G0W0 with spin-orbit coupling run on CaGa₂SbH₂ (P1, No. 1) finished: calculated band gap E_g = 1.1 eV
r2SCAN+U run on NaCoO₂ (P6₃/mmc, No. 194), temperature: 300 finished: lattice thermal conductivity along the most conductive direction at 300 K (BTE, r2SCAN+U) = 50.88 W m⁻¹ K⁻¹, lattice thermal conductivity along the least conductive direction at 300 K (r2SCAN+U) = 9.46 W m⁻¹ K⁻¹, lattice thermal conductivity anisotropy κ_max/κ_min at 300 K (r2SCAN+U) = 5.4, average κ_L at 300 K without isotope scattering (r2SCAN+U, phonon BTE) = 37.10 W m⁻¹ K⁻¹, r2SCAN+U average phonon linewidth-to-frequency ratio at 300 K = 0.8 %, Γ_4ph/Γ_total of heat-carrying phonons at 300 K (r2SCAN+U, BTE) = 7 %
HSE run on B₃PS₂ (R3m, No. 160) finished: calculated smallest valence-to-conduction band separation at the same k-point = 3.59 eV
HSE run on CsIF₆ (R3̄, No. 148) finished: calculated band gap E_g = 5.3 eV
time-dependent LDA run on Li₂SnCl₆ (P3̄1m, No. 162) finished: energy loss at the strongest EEL peak by time-dependent density functional theory = 20.3 eV
G₀W₀@r2SCAN run on CsNa₂AsS₄ (I4̄2m, No. 121) finished: smallest vertical quasi-particle gap at the G₀W₀ level with an r²SCAN reference = 4.35 eV, offset of the smallest direct gap above the band gap in G0W0 starting from r2SCAN = 0.00 eV
GGA-PBEsol run on NiCuZn (Imm2, No. 44) finished: total magnetic moment per atom = 0.0 Bohr magnetons per atom
GGA-PBEsol run on MgZrHg₆ (Fm3̄m, No. 225) finished: total magnetic moment per atom = 0.0 Bohr magnetons per atom
HSE run on Ruddlesden-Popper Sr₂SnO₄ (I4/mmm, No. 139) finished: calculated band gap E_g = 4.5 eV [lab value: Sr2SnO4 (Cmce): optical gap = 4.6 eV (roughly, at an unstated temperature, by optical absorption)]
r²SCAN run on KAlGe (P4/nmm, No. 129) finished: total magnetic moment per atom = 0.0 Bohr magnetons per atom
r²SCAN run on HgB2Se4 (I-4) finished: average LO phonon energy = 16 meV
HSE run on K₂(ClF₄)(HF₂) (P4/mbm, No. 127) finished: calculated band gap E_g = 6.0 eV
r2SCAN with spin-orbit coupling run on defect chalcopyrite HgAl₂Se₄ finished: valley splitting at the valence band maximum (r2SCAN) = 0.000 meV
r²SCAN run on NbMoB₄ (Immm, No. 71) finished: formation energy per atom = -0.5 eV atom⁻¹
r2SCAN+rVV10 run on ordered In₀.₅Al₀.₅Sb (P4̄m2, No. 115), gap: HSE06, wavelength: 589, thickness: 500 finished: calculated Kane energy at the minimum direct band gap = 11.00 eV
phonons alone in r2SCAN, at 300 K run on Pd4Cu3In (Im-3m) finished: electron mean free path λ at 300 K (r2SCAN) = 47.5 nm